| compound | symmetry | case | method | remark | volume per atom [Å3/atom] | lab value |
|---|---|---|---|---|---|---|
| cubic antiperovskite Sr3SnO | - | - | optB88-vdW | - | 27 | - |
| trigonal TaW3S5Te3 | #156 | (0001) biaxial strain, ε = -0.75% | rev-vdW-DF2 | - | 21 | - |
| rhombohedral Ca3SiN3 | #148 | - | MACE-MPA-0+D3(BJ) (machine-learned potential) | - | 15 | - |
| orthorhombic NiPdSi2 | #26 | - | MACE-MPA-0 (machine-learned potential) | - | 13 | - |
| Na2GeN2 | C2/m | - | DFT (r2SCAN) | - | 16 | - |
| orthorhombic Mo2Ag3Co3 | #38 | under uniaxial strain of +3% in the [010] direction | PET-OMat-S (machine-learned potential) | - | 15 | - |
| BaAl | P-1 | - | SevenNet-0 (machine-learned potential) | - | 36 | - |
| hexagonal Hf3Pd2Sn3 | #189 | - | DFT (PBEsol) | - | 20 | - |
| monoclinic C7H5P | #7 | - | PET-OMAD-S+D3(BJ) (machine-learned potential) | doubtful: it relaxed to a cell whose proportions differ from the given one's by over 8% | 11 | - |
| rhombohedral LiYTi2O6 | #146 | under uniaxial strain of -0.5% in the [11-20] direction | DFT (PBEsol) | - | 11 | - |
| rhombohedral Co4NiVS8 | #160 | (0001) biaxial strain, ε = +3% | MACE-MPA-0 (machine-learned potential) | - | 15 | - |
| Ba2FeCuO4 | C2/m | at 4.5 GPa | hybrid DFT (HSE06) | - | 16 | - |
| monoclinic InGa2NAsP | #6 | ordered, space group Pm, 67% unlike pairs | DFT (PBEsol) | - | 19 | - |
| SrPd2AsP3 | Imm2 | -0.8% biaxial strain in the (010) plane | DFT (LDA) | - | 19 | - |
| TiAl3-type Pd3In | I4/mmm | -2% biaxial strain in the (001) plane | DFT (r2SCAN) | - | 16 | - |
| orthorhombic Cu2NiSn3 | #65 | - | DFT (PBEsol) | - | 18 | - |
| orthorhombic ordered In0.25Ga0.75P0.5Sb0.5 | #35 | under uniaxial strain of -3% in the [100] direction | DFT (PBEsol) | - | 25 | - |
| Al3GaO4 | C2 | -2% biaxial strain in the (001) plane | PET-OMat-S (machine-learned potential) | - | 13 | - |
| hexagonal Ar | #194 | pressurized to 8 GPa | r²SCAN+D3(BJ) | - | 23 | - |
| CO2-III | - | - | rVV10 | - | 14 | CO2 (Pa-3): volume = 14.82 Å³/atom (150 K, diffraction) |
| monoclinic AgCuHgSnSe4 | #5 | - | DFT (r2SCAN) | - | 26 | - |
| orthorhombic HfRh5 | #65 | (001) biaxial strain, ε = -1% | DFT (PBEsol) | - | 14 | - |
| monoclinic AgInTe2 | #4 | - | DFT (r2SCAN) | - | 34 | AgInTe2 (I-42d): volume = 33.02 Å³/atom (diffraction) |
| K2SrZn2Se3S | P1 | P1 order with 41% unlike pairs | DFT (PBEsol) | doubtful: it relaxed to a cell whose proportions differ from the given one's by over 8% | 27 | - |
| orthorhombic Cu2SnTe3 | #44 | - | optB88-vdW | - | 31 | - |
| monoclinic CrPSe3 | #12 | - | DFT (LDA) | - | 21 | - |
| tetragonal Zr2WAl | #123 | - | optPBE-vdW | - | 19 | - |
| hexagonal RhAl3 | #194 | - | hybrid DFT (HSE06) | - | 15 | - |
| monoclinic BaSrCu3O5 | #12 | ordered, space group C2/m, 80% unlike pairs | DFT (PBEsol) | - | 14 | - |
| trigonal ordered Ba0.5Sr0.5InP | #164 | - | MS-PBEl | - | 30 | - |
| Sr2RhCoSi2 | P-4m2 | - | PET-OMat-S (machine-learned potential) | - | 24 | - |
| tetragonal Ca3HfTiO7 | #107 | pressurized to 16 GPa | DFT (PBEsol) | - | 12 | - |